First-principles data

We ran r2SCAN on CaScCuS3 (Cmcm, orthorhombic) and found that its a-axis lattice constant is 3.741 Å, its unit cell dimension b is 12.47 Å and its c-axis lattice parameter is 9.747 Å. When In3Ga5P8 (Amm2, orthorhombic) is calculated with r2SCAN, the a-axis lattice constant is 3.965 Å, the unit cell dimension b is 15.87 Å and the c-axis lattice parameter is 11.29 Å. We ran PBEsol on Co_Rh in Heusler Rh2NiSn (1/16 substitution) and found that its a-axis lattice constant is 6.095 Å, its mean dopant–neighbour distance over the 8 closest atoms is 2.598 Å and its relative change in volume per atom is -0.619 %. We ran r2SCAN on S_Sb in Al2PSb (I-42d, tetragonal) (1/10 substitution) and found that its a-axis lattice constant is 5.788 Å, its c-axis lattice parameter is 11.50 Å, its mean dopant–neighbour distance over the 4 closest atoms is 2.501 Å and its relative change in volume per atom is -1.954 %. When Hf3Ti2Se10 (P-3m1, trigonal) is calculated with r2SCAN+D3(BJ), the a-axis lattice constant is 3.676 Å and the c-axis lattice parameter is 30.65 Å. We ran r2SCAN on Zn_Au (site 2 of 2) in Sc5ZrAu4 (P4/mmm, tetragonal) (1/16 substitution) and found that its a-axis lattice constant is 3.334 Å, its c-axis lattice parameter is 18.20 Å, its mean dopant–neighbour distance over the 8 closest atoms is 2.924 Å and its relative change in volume per atom is -0.182 %. We ran r2SCAN on Y2IrIn (P4/mmm, tetragonal) and found that its a-axis lattice constant is 3.468 Å and its c-axis lattice parameter is 7.758 Å. We ran r2SCAN on B substituting for C (next to 3 Ta and 3 V) in HfTaVC2 (R3m) (1 in 14) and found that its a-axis lattice constant is 3.133 Å, its c-axis lattice parameter is 22.11 Å, its mean dopant–neighbour distance over the 6 closest atoms is 2.185 Å and its relative change in volume per atom is 0.369 %. We ran r2SCAN on Nb_Ta (site 2 of 2) in TaIr (Pmma, orthorhombic) (with 16.7% niobium) and found that its a-axis lattice constant is 13.78 Å, its unit cell dimension b is 2.861 Å, its c-axis lattice parameter is 4.827 Å, its mean dopant–neighbour distance over the 12 closest atoms is 2.824 Å and its relative change in volume per atom is 0.038 %. When stannite-type CuZn2InS4 is calculated with r2SCAN, the a-axis lattice constant is 5.454 Å, the c-axis lattice parameter is 10.96 Å, the density is 4.457 g/cm³, the ⟨d_NN⟩ is 2.335 Å and the smallest interatomic separation is 2.303 Å. We ran r2SCAN+D3(BJ) on Ga6TeSe2S3 (P3m1, trigonal) and found that its a-axis lattice constant is 3.726 Å and its c-axis lattice parameter is 23.81 Å. When Sn substituting for Al in ZrNbAlC (P-3m1) (1 in 8) is calculated with r2SCAN, the a-axis lattice constant is 3.221 Å, the c-axis lattice parameter is 14.27 Å, the mean dopant–neighbour distance over the 12 closest atoms is 3.109 Å and the relative change in volume per atom is 0.681 %. When Hg3ZrSe2Cl6 (P2_1/c, monoclinic) is calculated with r2SCAN+D3(BJ), the a-axis lattice constant is 6.566 Å, the unit cell dimension b is 7.542 Å, the c-axis lattice parameter is 13.18 Å and the ∠(a, c) of the conventional cell is 92.14 deg. Experiment gives it a = 6.633, c = 13.113 Å (diffraction, on the paper's own axes). We ran r2SCAN on Nb_Al in Co2AlSi2 (P-3m1, trigonal) (1/6 substitution) and found that its a-axis lattice constant is 3.925 Å, its c-axis lattice parameter is 4.599 Å, its mean dopant–neighbour distance over the 6 closest atoms is 2.401 Å and its relative change in volume per atom is 1.967 %. We ran r2SCAN on Ni8P (I4/mmm, tetragonal) and found that its a-axis lattice constant is 7.317 Å and its c-axis lattice parameter is 3.501 Å. When Co_Ni in ZrNi2In5 (C2/m, monoclinic) (1/8 substitution) is calculated with r2SCAN, the a-axis lattice constant is 6.126 Å, the unit cell dimension b is 6.125 Å, the c-axis lattice parameter is 8.529 Å, the mean dopant–neighbour distance over the 12 closest atoms is 2.818 Å and the relative change in volume per atom is -0.052 %. When Nb substituting for Zr in ZrRhSb (F-43m) (1 in 8) is calculated with r2SCAN, the a-axis lattice constant is 6.284 Å, the mean dopant–neighbour distance over the 4 closest atoms is 2.651 Å and the relative change in volume per atom is -0.670 %. When Se_P (site 5 of 5) in Al6P5Sb (P3m1, trigonal) (1/15 substitution) is calculated with r2SCAN, the a-axis lattice constant is 3.955 Å, the c-axis lattice parameter is 19.42 Å, the mean dopant–neighbour distance over the 4 closest atoms is 2.543 Å and the relative change in volume per atom is 0.469 %. We ran r2SCAN on V substituting for Zr in ZrNi2Si2 (I4/mmm) (1 in 5) and found that its a-axis lattice constant is 3.714 Å, its c-axis lattice parameter is 9.705 Å, its mean dopant–neighbour distance over the 16 closest atoms is 2.953 Å and its relative change in volume per atom is -1.288 %. We ran r2SCAN on Pb_Si (site 5 of 6) in Si3Ge2Sn (Pm, monoclinic) (1/12 substitution) and found that its a-axis lattice constant is 7.059 Å, its unit cell dimension b is 4.079 Å, its c-axis lattice parameter is 9.998 Å, its mean dopant–neighbour distance over the 4 closest atoms is 2.622 Å and its relative change in volume per atom is 3.237 %. When N_S in Sc5Sb3S (P-31m, trigonal) (1/6 substitution) is calculated with r2SCAN, the a-axis lattice constant is 8.417 Å, the c-axis lattice parameter is 6.203 Å, the mean dopant–neighbour distance over the 6 closest atoms is 2.309 Å and the relative change in volume per atom is -0.697 %. We ran r2SCAN on Ni2Au3CuSn6 (P-3m1, trigonal) and found that its a-axis lattice constant is 4.161 Å and its c-axis lattice parameter is 15.91 Å. We ran r2SCAN on HfZrCN (P3m1, trigonal) and found that its a-axis lattice constant is 3.215 Å and its c-axis lattice parameter is 11.01 Å. We ran r2SCAN on MgRuIrSn (F-43m, cubic) and found that its a-axis lattice constant is 6.292 Å.